Computed values

HISS predicts that a (11-20)-oriented Cu6Al surface (space group R-3m) (5.2 Å film) (remark: doubtful) has a workfunction of 4.17 eV.

optB88-vdW predicts that a (100)-oriented Pd7InSb2 surface (space group I4/mmm) (4.0 Å film) has a workfunction of 4.83 eV.

TM gives a (110)-oriented Y3Ni surface (space group Pnma) (8.3 Å film) a workfunction of 3.29 eV.

HSE06 hybrid DFT gives a (001) film of BaNiGe (about 8 Å thick (on the ordered crystal's own axes), with Si for the outermost Ge) a workfunction of 4.00 eV.

DFT-LDA predicts that a (001)-oriented Pd2B surface (space group Pnnm) (4.7 Å film) has a workfunction of 5.03 eV.

HSE06 hybrid DFT gives a (010)-oriented Cu2AsSe2S surface (space group Cmc2_1) (7.3 Å film) a workfunction of 5.89 eV.

DFT (PBEsol) predicts that a (001)-oriented FePt2 surface (space group I4_1/amd) (11.5 Å film) has a workfunction of 5.25 eV.

HSE06 hybrid DFT predicts that a (11-20)-oriented CoAu2CuSn4 surface (space group P3m1) (4.1 Å film) has a workfunction of 4.40 eV.

r2SCAN meta-GGA predicts that the (001) surface of FeSi2 (space group P4/mmm) (5.1 Å film) has a workfunction of 5.29 eV. Experiment gives FeSi2 (Cmce) a work function of 4.7 eV (film, ultraviolet photoelectron spectroscopy).

DFT (PBEsol) predicts that the (111) surface of Ca6Mg2N (space group Fm-3m) (5.9 Å film) has a workfunction of 3.28 eV.

r2SCAN meta-GGA gives the (10-10) surface of PtNi5 (space group P-3m1) (6.6 Å film) a workfunction of 4.80 eV.

r2SCAN meta-GGA gives a (001)-oriented MoNi2 surface (space group I4/mmm) (10.7 Å film) a workfunction of 4.17 eV.

DFT-LDA predicts that a (110)-oriented Zr3Cu4Al2 surface (space group C2/m) (7.6 Å film) has a workfunction of 4.44 eV.

DFT (PBEsol) predicts that a (110)-oriented V2RhPt3 surface (space group Pmm2) (6.6 Å film) has a workfunction of 5.21 eV.

DFT (PBEsol) gives the (100) surface of YbFe4Ge2 (space group P42/mnm) (3.5 Å film) a workfunction of 4.38 eV.

r2SCAN meta-GGA gives the (001) surface of PdAu2In6 (space group Immm) (13.7 Å film) a workfunction of 4.35 eV.